monoclinic ZrTiGe2O8 (space group P2, no. 3), Si atom occupying a Ge lattice site (site 1 of 2), 1 of 4 replaced | r2SCAN+D3(BJ)-ATM | substitution energy E_sub: -3.02 eV
cubic Ti4N (space group Pm-3m, no. 221), neutral vacant N site, 35 atoms per supercell | HSEsol | density of states within about 0.4 eV of the Fermi energy: 0.711 states/eV per atom
Zr2Ag3 (space group I4/mmm), (110) surface, 4.7 Å film | DFT-HSE06 | WF: 3.84 eV
Cs2TlSb (space group P21/m), (010) surface, 7.1 Å film | MS0 | ionisation energy: 2.26 eV
Sc2ZnO4 (space group Fd-3m), In substituting for Zn, 1 in 4 | optPBE-vdW (remark: doubtful) | net spin magnetization integrated over the cell: 0.170 μ_B | maximum local spin moment: 0.052 μ_B
rhombohedral InAl3P2As2 (space group R3m, no. 160) | DFT-HSE06 | formation energy: -0.57 eV atom⁻¹
HfAuN, thin film exposing the (010) face, ca. 10 Å thick, in the ordered crystal's own setting | DFT-PBEsol | density of states within about 0.2 eV of the Fermi energy: 0.313 states/eV per atom
Ag2CdGeS4 (space group I-42m), (100) surface, 13.9 Å film | r2SCAN+rVV10 | ionisation energy: 6.34 eV
tetragonal TiTaCu (space group P4/nmm, no. 129), neutral interstitial C, 24 atoms per supercell | r2SCAN+SOC | density of states within about 0.4 eV of the Fermi energy: 0.805 states/eV per atom
orthorhombic ZrNb2MoS8 (space group Imm2, no. 44), neutral interstitial H, 24 atoms per supercell | rVV10 | displacement d_max of the most displaced host atom: 0.056 Å
orthorhombic Au5Ag2Al(100) surface (space group Pbam, no. 55), film thickness 14.0 Å | DFT-HSE06 | calculated E_gap: 0.00 eV
monoclinic RbAuZnS2 (space group C2/m, no. 12), Br atom occupying a S lattice site, 1 of 12 replaced | r2SCAN+D3(BJ)-ATM | net spin magnetization integrated over the cell: 1 μ_B | maximum local spin moment: 0.194 μ_B
vacancy-ordered double perovskite Rb2ZrCl6(111) surface, film thickness 11.7 Å | DFT-r2SCAN | electron affinity (EA): 3.16 eV
monoclinic AuCu2In4(100) surface (space group C2/m, no. 12), film thickness 7.1 Å | DFT-r2SCAN | average nearest-neighbor distance ⟨d_NN⟩: 2.641 Å | z_max − z_min of the slab's atomic positions: 6.317 Å | shortest interatomic distance: 2.592 Å
triclinic Co6Ni5 (space group P-1, no. 2) | DFT-HSE06 | total magnetic moment per atom: 1.46 μB/atom
Li2AgPSe4 (space group I-42m) | PBEsol+D3(BJ) | effective mass of electrons: 0.38 mₑ
anti-CdCl2-type Y2C | DFT-PBEsol | mean Fermi velocity ⟨v_F⟩: 2.289 10⁵ m/s
tetragonal TaPd (space group P4/nmm, no. 129) | DFT (LDA) | density of states within about 0.2 eV of the Fermi energy: 0.588 states/eV per atom | mean Fermi velocity ⟨v_F⟩: 4.653 10⁵ m/s
Bi2Te3 (space group R3m), sheet, 3 layers | HISS | calculated E_gap: 1.04 eV [expt.: Bi2Te3 (rhombohedral tetradymite, R-3m): band gap 0.14 eV (film, 10 layers, 300 K, ARPES)]
orthorhombic LaAlGe2(001) surface (space group Cmcm, no. 63), film thickness 11.8 Å | DFT-r2SCAN | calculated E_gap: 0.00 eV
paolovite (Pd2Sn) | DFT-HSE06 | calculated E_gap: 0.00 eV [expt.: band gap 0 eV (C37, a metal, no gap)]
orthorhombic CaAg2GeF8 (space group Cmmm, no. 65) | PET-MAD-S 1.6 (machine-learned potential) (remark: without LO-TO splitting) | highest phonon wavenumber at q = 0 (without LO–TO splitting): 595 cm⁻¹
monoclinic Li4SeO5 (space group C2/c, no. 15), S atom occupying a Se lattice site, 1 of 4 replaced | DFT-PBEsol | substitution energy E_sub: -1.64 eV
orthorhombic Ca4MgS5 (space group Immm, no. 71) | DFT-r2SCAN | lattice parameter a: 3.953 Å | b-axis length: 5.643 Å | lattice constant c: 19.81 Å
Pt9Zn2Sn (space group P4/mmm), neutral C interstitial, 24-atom cell | DFT-r2SCAN | displacement d_max of the most displaced host atom: 0.227 Å
tetragonal BeCu2Cl4 (space group I-42m, no. 121) | DFT-r2SCAN | effective mass of electrons: 0.38 mₑ
tetragonal SrPtAgGa2 (space group P4/nmm, no. 129) | DFT-PBEsol (remark: without LO-TO splitting) | highest phonon wavenumber at q = 0 (without LO–TO splitting): 199 cm⁻¹
hexagonal Ti2V2AlN3 (space group P63/mmc, no. 194), S atom occupying a N lattice site (next to 6 Ti), dopant: S, 16.7% | DFT-PBEsol | density of states within about 0.4 eV of the Fermi energy: 0.598 states/eV per atom
trigonal K3TiTa2O9 (space group P-3m1, no. 164), neutral Ti on the K site (site 1 of 2), 30-atom supercell, elemental reference states | DFT-HSE06 (remark: doubtful: it includes the strain energy of another functional's geometry) | defect formation energy: -5.62 eV
tetragonal Hf4GeSi(101) surface (space group P4/mcc, no. 124), film thickness 6.1 Å | DFT-HSE06 | WF: 3.37 eV
AuGeP2 (space group I-42d), (110) surface, 7.8 Å film | DFT-r2SCAN | electron affinity (EA): 5.08 eV
tetragonal Mg2PdBi(110) surface (space group P4/mmm, no. 123), film thickness 7.0 Å | DFT-HSE06 | density of states within about 0.2 eV of the Fermi energy: 0.223 states/eV per atom